1. ZnCd4STe4 [Cm]: r²SCAN lattice parameter a 7.750 Å, cell length b 4.474 Å, cell parameter along the c axis 18.52 Å
2. tetradymite-type Sb2SeTe2 [R-3m], Mo substituting for Sb, 1 in 14: r2SCAN+rVV10 lattice parameter a 4.190 Å, cell parameter along the c axis 30.28 Å, average nearest-neighbor distance at the 6-coordinate dopant site 2.751 Å, ΔV/V (per-atom volumes) -0.893 %
3. MoP [P3m1], Zr_Mo defect, 1 out of 18: r²SCAN lattice parameter a 3.251 Å, cell parameter along the c axis 3.196 Å, average nearest-neighbor distance at the 6-coordinate dopant site 2.536 Å, ΔV/V (per-atom volumes) 1.443 %
4. In5N2PAs2 [Imm2]: r²SCAN lattice parameter a 3.952 Å, cell length b 20.18 Å, cell parameter along the c axis 5.506 Å
5. Hg2Mg2CsAs3 [Pmmm]: HSE lattice parameter a 4.464 Å, cell length b 4.499 Å, cell parameter along the c axis 10.98 Å, theoretical density 6.076 g/cc, mean nearest-neighbour distance 2.837 Å, mean bond length at the Cs site for 20-fold coordination 4.198 Å
6. GaHg2CuTe4 [I-4], Zn_Cu defect, 1 out of 5: r²SCAN lattice parameter a 6.365 Å, cell parameter along the c axis 12.45 Å, average nearest-neighbor distance at the 4-coordinate dopant site 2.658 Å, ΔV/V (per-atom volumes) 1.375 %
7. In2FeSe4 [I-42m], Zn_Fe defect, 1 out of 5: r²SCAN lattice parameter a 5.807 Å, cell parameter along the c axis 11.55 Å, average nearest-neighbor distance at the 4-coordinate dopant site 2.471 Å, ΔV/V (per-atom volumes) -0.325 %
8. La2IrPt3Ga4 [P-4m2]: r²SCAN lattice parameter a 4.298 Å, cell parameter along the c axis 10.43 Å
9. La3Sb [Pm-3m]: r²SCAN lattice parameter a 5.003 Å, theoretical density 7.143 g/cc, mean nearest-neighbour distance 3.537 Å, minimum distance between any two atoms 3.537 Å
10. Eu2H3Br [P-3m1]: GGA-PBEsol lattice parameter a 3.964 Å, cell parameter along the c axis 6.882 Å, theoretical density 6.859 g/cc, mean nearest-neighbour distance 2.477 Å, minimum distance between any two atoms 2.310 Å
11. In3Zr5 [Cmmm], Mg_In defect (next to 4 In and 8 Zr), with 16.7% magnesium: r²SCAN lattice parameter a 8.953 Å, cell length b 8.869 Å, cell parameter along the c axis 4.476 Å, average nearest-neighbor distance at the 12-coordinate dopant site 3.173 Å, ΔV/V (per-atom volumes) -0.252 %
12. SnGaBa2As [P-1]: r²SCAN lattice parameter a 4.637 Å, cell length b 7.997 Å, cell parameter along the c axis 10.22 Å
13. Bi2Sb2S3 [R-3m], Pb substituting for Sb, 1 in 8: r2SCAN+D3(BJ) lattice parameter a 4.099 Å, ΔV/V (per-atom volumes) 0.381 %
14. Cr2MoNbC2 [P4mm]: r²SCAN lattice parameter a 3.075 Å, cell parameter along the c axis 7.109 Å
15. SnHfSe4 [P-3m1]: rev-vdW-DF2 lattice parameter a 3.799 Å, cell parameter along the c axis 12.34 Å
16. ErMn2Si2 [I4/mmm]: GGA-PBEsol lattice parameter a 3.833 Å, cell parameter along the c axis 10.20 Å; vs observed: a = 3.896, c = 10.415 Å